Simulation summary

BN (boron nitride) (#187), +3% (0001) biaxial strain by GW (G0W0 from PBE) => computed direct band gap 5.750 eV; vs measured: BN (hexagonal (layered), P63/mmc): smallest direct gap = 6.42 eV (film, 300 K, photocurrent excitation spectroscopy)
Li2ZrN2 (P-3m1), -1% uniaxial strain along [11-20] by PBEsol => average volume per atom 9.9 Å3/atom
NiSi3P4 (#121), -1% (001) biaxial strain by PET-MAD-S 1.6+D3(BJ) (machine-learned potential) => ΔE vs. the undeformed cell 1.457 meV atom⁻¹, average of the two in-plane principal stresses (tension taken as positive) -1.400 GPa
B2 RuSc by PBE => average volume per atom 16.5 Å3/atom; vs measured: volume = 16.43 Å³/atom (diffraction)
MoSi2-type PdTi2 (#139) by PBEsol => ab-plane ρ × λ 10.24 10⁻¹⁶ Ω m², ρλ along the c-axis 13.71 10⁻¹⁶ Ω m²
defect chalcopyrite cadmium selenogallate (#82) by PET-OMat-S (machine-learned potential) => mean κ_lat (T = 300 K) 4.359 W/(m K), lattice thermal conductivity perpendicular to the c axis at 300 K 4.099 W/(m K), c-axis phonon thermal conductivity κph at T = 300 K 4.879 W/(m K), mean phonon thermal conductivity κph at 300 K, excluding phonon-isotope scattering 4.443 W/(m K)
Hf-Cu-In compound HfCu2In (#225) by AM05 => computed Eg 0.00 eV
CuSe2 (Pa-3) by PBEsol => formation enthalpy -0.11 eV atom⁻¹; vs measured: CuSe2 (phase not stated): formation enthalpy = -10.3 kcal/mol, or -0.149 eV/atom (298 K)
B2 cobalt monoaluminide (#221), +1.6% (001) biaxial strain by r2SCAN => ab-plane ρ × λ 17.89 10⁻¹⁶ Ω m², ρλ along the c-axis 22.07 10⁻¹⁶ Ω m², ΔE vs. the undeformed cell 6.882 meV atom⁻¹, average of the two in-plane principal stresses (tension taken as positive) 5.890 GPa
tantalum molybdenum nitride (TaMoN2) (#187) by PBEsol => density of states N(E) averaged over approximately EF ± 0.2 eV 0.438 states/eV per atom, average Fermi velocity 4.963 10⁵ m/s, Voigt–Reuss–Hill shear modulus 197.7 GPa, E_VRH 502.5 GPa, c11 635.1 GPa, c12 190.9 GPa
Zr2N2S (#164) by PET-MAD-S 1.6 (machine-learned potential) => average volume per atom 14.6 Å3/atom; vs measured: volume = 14.43 Å³/atom (diffraction)
antifluorite disodium selenide, external pressure of 3 GPa by TASK => hole effective mass mh* harmonically averaged over directions 1.192 m₀
argutite (germanium(IV) oxide) by PBEsol => computed direct band gap 1.560 eV; vs measured: band gap = 4.68 eV (rutile, 10 K, optical absorption)
half-Heusler InLiSi by PET-OMAD-S (machine-learned potential) => Voigt–Reuss–Hill shear modulus 33.51 GPa, E_VRH 82.33 GPa, c11 86.94 GPa, c12 32.38 GPa, c44 38.44 GPa, Poisson's ratio (Voigt–Reuss–Hill average) 0.229
lutetium hafnium boride (LuHf2B6) (#166) by PBE (remark: doubtful: it includes the strain energy of another functional's geometry) => formation enthalpy -0.91 eV atom⁻¹
zinc-blende BP (F-43m) by PBEsol => average volume per atom 11.5 Å3/atom; vs measured: volume = 11.68 Å³/atom (diffraction)